First-principles data

compound  space group  case  functional  remark  result  experiment
Ba2Sr3Pd  Immm  -0.8% biaxial strain in the (001) plane  PET-OMAD-S (machine-learned potential)  without LO-TO splitting  top zone-centre optical mode 143 cm-1  -
Si2CSn  Fmm2  -1.5% biaxial strain in the (010) plane  BEEF-vdW  without LO-TO splitting  top zone-centre optical mode 675 cm-1  -
In2Au2Ag  P-3m1  -  HSE06  doubtful: it includes the strain energy of another functional's geometry  E_form -0.20 eV atom⁻¹  -
ScPdCoIn  F-43m  -  LDA  -  DOS near EF (about ±0.2 eV) 0.811 states/eV per atom; average band velocity magnitude at EF 3.568 10⁵ m/s; largest single-site spin moment (m_max) 0.001 μ_B; spin polarisation in the vicinity of the Fermi level -7.76 %  -
B2 RhAl  Pm-3m  -  r2SCAN-L  -  DOS near EF (about ±0.4 eV) 0.340 states/eV per atom  -
MgYPdGa  F-43m  -  r2SCAN  doubtful: two programs disagree under PBEsol  λ 1.172  -
Cu8Co  I4/mmm  -  r2SCAN  -  ρ_calc 9.116 g/cm3; mean nearest-neighbour distance 2.524 Å; a 7.575 Å; c lattice constant 3.602 Å; mean bond length between the Co site and its 12 nearest neighbours 2.533 Å  -
cubic double perovskite Sr2MnTeO6  -  -  HSE06  not the ground state  volume per atom 13.0 Å³ per atom  -
ordered Sr0.5Ca0.5TiN2  P4mm  -  DSH  -  calculated band gap 2.23 eV  -
MoNiAl2  Fm-3m  -  BEEF-vdW  without LO-TO splitting  top zone-centre optical mode 318 cm-1  -
TlAlPAs  Cc  -  PBEsol  -  bulk modulus 64 GPa  -
Cs2PdF6  P-3m1  at 20 GPa  r2SCANh  -  calculated lowest direct band-gap energy E_dir 3.936 eV  -
NaSc2BiO6  R3  at 4 GPa  HSE06  -  minimum optical phonon frequency ω_min at the Γ point (imaginary modes negative) 155.7 cm-1  -
LaCuS2  P-421m  -  r2SCAN  -  volume per atom 23.3 Å³ per atom  LaCuS2 (P21/c): volume = 20.86 Å³/atom (diffraction)
AgBi2AsS2  I-4m2  at 1 GPa  HSE06  -  calculated band gap 0.00 eV  -
Sn3Si2Ge  Imm2  -  HSE06  -  E_form 0.10 eV atom⁻¹  -